Calculated properties

When Re3B (Cmcm, no. 63) (on the r2SCAN structure) is calculated with RPA, the bulk modulus is 388 GPa. In the lab, it shows a bulk modulus of 393 GPa (synchrotron X-ray diffraction under pressure).

We ran LDA, under hydrostatic pressure on siderite (iron carbonate) (R-3c, no. 167) and found that its bulk modulus is 131 GPa. In experiments on it, the bulk modulus is 117 GPa.

When ZnWO4 (P2/c) is calculated with PET-MAD, Reuss's bound at 300 K, on a structure that the potential relaxed and DFT didn't, the bulk modulus is 138 GPa. Experiment gives ZnWO4 (P2/c) a bulk modulus of 145 GPa (wolframite, powder, high-pressure x-ray diffraction).

We ran MS2 on zinc oxide and found that its bulk modulus is 153 GPa. In the lab, ZnO (P63mc) shows a bulk modulus of 143 GPa (hexagonal, polycrystal, 293 K).

When orthorhombic perovskite lanthanum gallate is calculated with revPBE+D3, under hydrostatic pressure, the bulk modulus is 159 GPa. In experiments on LaGaO3 (Pnma), the bulk modulus is 165 GPa (second-order Birch-Murnaghan fit to published V-P data).

We ran RPA on Mg2Si (Fm-3m) (on the r2SCAN structure) and found that its bulk modulus is 57 GPa. When it is measured, the bulk modulus is 55 GPa.

We ran DFT-LDA on δ-niobium nitride and found that its bulk modulus is 353 GPa. Measurements on NbN (Fm-3m) find a bulk modulus of 319 GPa (on a polycrystal).

We ran revPBE on NaCl-type ytterbium monosulfide and found that its bulk modulus is 55 GPa. Experimentally, it has a bulk modulus of 72 GPa (298 K).

When orthorhombic CaZrO3 (Pnma) is calculated with vdW-DF2, the bulk modulus is 145 GPa. When it is measured, the bulk modulus is 154 GPa (GdFeO3-type perovskite, isothermal, from high-pressure compression).

We ran AFQMC, under hydrostatic pressure on CaSnSiO5 (C2/c) (on the r2SCAN structure) (remark: in a supercell of 16 atoms, carried to the infinite crystal by the RPA) and found that its bulk modulus is 123 GPa.

When galaxite (manganese aluminate) is calculated with MS2, the bulk modulus is 197 GPa. Measurements on MnAl2O4 (Fd-3m) find a bulk modulus of 200 GPa (single crystal, Brillouin scattering).

When CsSCN (Pnma) is calculated with r2SCAN+D3, the bulk modulus is 15 GPa. In experiments on CsSCN (Pnma), the bulk modulus is 13.2 GPa (adiabatic).

When hexagonal lutetium manganite (P63cm, no. 185) is calculated with vdW-DF2, the bulk modulus is 151 GPa.

We ran r2SCAN0 on alpha-arsenic tritelluride and found that its bulk modulus is 17 GPa. In the lab, As2Te3 (C2/m) shows a bulk modulus of 24 GPa (powder, high-pressure X-ray diffraction).

When palladium hydride (Fm-3m, no. 225) is calculated with revPBE+D3, the bulk modulus is 200 GPa. Measurements on PdH (Fm-3m) find a bulk modulus of 147 GPa (X-ray diffraction to 100 GPa).

When L12 scandium trialuminide (Pm-3m, no. 221) is calculated with vdW-DF-cx, the bulk modulus is 90 GPa. Experimentally, it has a bulk modulus of 91.5 GPa (L12 ordered cubic, 298 K).

When rutile nickel(II) fluoride (P42/mnm, no. 136) is calculated with r2SCAN+U, Reuss's bound at 300 K, the bulk modulus is 119 GPa. Experiment gives it a bulk modulus of 119 GPa.

We ran PBE0 on CeOs4P12 (Im-3) and found that its bulk modulus is 201 GPa. In the lab, it shows a bulk modulus of 150 GPa (filled skutterudite, LaFe4P12 type, x-ray diffraction).

When cadmium orthosilicate (Fddd, no. 70) is calculated with PBE0, Reuss's bound, as under hydrostatic pressure, the bulk modulus is 116 GPa. In the lab, it shows a bulk modulus of 119.5 GPa (thenardite structure, high-pressure structure refinement).

We ran LAK on AlZr3 (Pm-3m, no. 221) and found that its bulk modulus is 92 GPa.

We ran vdW-DF2 on sodium (Im-3m, no. 229) and found that its bulk modulus is 8 GPa. In the lab, Na (Im-3m) shows a bulk modulus of 6.8 GPa (bcc, 298 K).

We ran optB86b-vdW on hcp Dy (P63/mmc) and found that its bulk modulus is 43 GPa. Experimentally, it has a bulk modulus of 38.4 GPa.

When cubic magnesium germanide is calculated with hybrid DFT (HSE06), the bulk modulus is 54 GPa. Measurements on Mg2Ge (Fm-3m) find a bulk modulus of 54.6 GPa (single crystal, from measured single-crystal elastic constants).

We ran MS2 on RhSb3 (Im-3) and found that its bulk modulus is 100 GPa. When RhSb3 (Im-3) is measured, the bulk modulus is 95 GPa (skutterudite, powder, 298 K, Birch fit below 10 GPa, B0' fixed at 6, high-pressure XRD).